r2SCAN+U predicts that orthorhombic NiCrO₄ (nickel chromate) (Cmcm) has a swelling on filling with Li of 3.8 %, a mean voltage on filling with Li of 3.00 V, a mean binding energy of Li in the voids of 3.00 eV per atom, a Li atoms taken up per formula unit of 1 and an energy above rivals once filled with Li of 70 meV per atom.

GGA-PBE gives cubic LiHfOsBi (F4̄3m) a volume of 17.8 Å³ per atom.

r2SCAN+rVV10 predicts that triclinic Sb₃AsS₆ (P1̄) has a mass that the first step takes up as O2 of 19.0 %.

r²SCAN gives tetragonal LaCoGe₃ (I4mm) a formation energy of -0.57 eV per atom.

r²SCAN predicts that lautite (CuAsS) has a bulk modulus of 76 GPa.

r2SCAN+U predicts that orthorhombic FeO(OH) (iron oxyhydroxide) (Pca2₁) has a formation energy of -1.48 eV per atom. When FeO(OH) (α, goethite, Pnma) is measured, the formation enthalpy is -133.6 kcal/mol.

r²SCAN gives FeOCl-type zirconium nitride chloride an electronic permittivity by r2SCAN of 5.00. As measured, ZrNCl (R-3m) has an electronic permittivity of 5 (in the basal plane, optical reflectivity).

r²SCAN gives rhombohedral Hf₂AsTe (R3m) a density of 10.53 g/cm³, a cohesive energy of 5.25 eV/atom and a states at Fermi level of 0.75 per eV per atom.

r²SCAN gives monoclinic Li₂ZnO₂ (P2₁/m) a density of 3.51 g/cm³, an energy above competing phases of 100 meV/atom and a cohesive energy of 3.83 eV/atom.

r2SCAN+rVV10 predicts that rhombohedral AlCr₂VO₆ (R3) has a largest atomic moment of 2.35 μB, a magnetisation of 0.25 T and a lead of parallel spins over the best other order of -47 meV per magnetic atom.

r²SCAN gives orthorhombic Sc₅Ga₃ (Cmmm) a density of 4.42 g/cm³, an energy above competing phases of 111 meV/atom, a cohesive energy of 4.08 eV/atom and a states at Fermi level of 0.80 per eV per atom.

GGA-PBE predicts that tetragonal Rb₂Mn₃Cl₁₂ (P4̄) has a volume of 29.5 Å³ per atom.

GGA-PBE gives monoclinic MnP₂O₆ (manganese(II) metaphosphate) (C2) a density of 2.67 g/cm³, an energy above competing phases of -18 meV/atom and a cohesive energy of 5.29 eV/atom. In the lab, MnP2O6 (amorphous) shows a density of 2.92 g/cm³ (melt-quenched glass).

r²SCAN predicts that rhombohedral Gd₂CSe (R3̄m) has a formation energy of -1.30 eV per atom.

HSE gives triclinic Al₂V₃Mo₇O₁₈ (P1) a volume of 10.4 Å³ per atom.

r2SCAN+rVV10 gives Ni2MnGeO6 (C2/m) a formation energy of -1.55 eV per atom.

GGA-PBE gives ScTiAl4Si2 (P-4m2) (no spin) a formation energy of -0.40 eV per atom.

r²SCAN predicts that RbMn2AsPo (P4/nmm) has a volume of 28.7 Å³ per atom.

r2SCAN+U gives NiFeCrO4 (Imma) a density of 5.33 g/cm³ and an energy above competing phases of -27 meV/atom.

r2SCAN+U predicts that rhombohedral NaMnO₃ (R3̄) has a density of 3.74 g/cm³, an energy above competing phases of 161 meV/atom and a states at Fermi level of 0.46 per eV per atom.

r²SCAN predicts that cubic CsRhBr₃ (Pm3̄m) has a net magnetic moment of 0.20 μB per atom.

r²SCAN predicts that monoclinic LiIr₂O₆ (C2/c) has a volume of 13.0 Å³ per atom.

r²SCAN gives LuAuAl (P-62m) a density of 11.16 g/cm³, a cohesive energy of 4.63 eV/atom and a states at Fermi level of 0.49 per eV per atom.

r2SCAN+rVV10 predicts that monoclinic K₂Ti₅O₈N₂ (C2/m) has a volume of 12.1 Å³ per atom.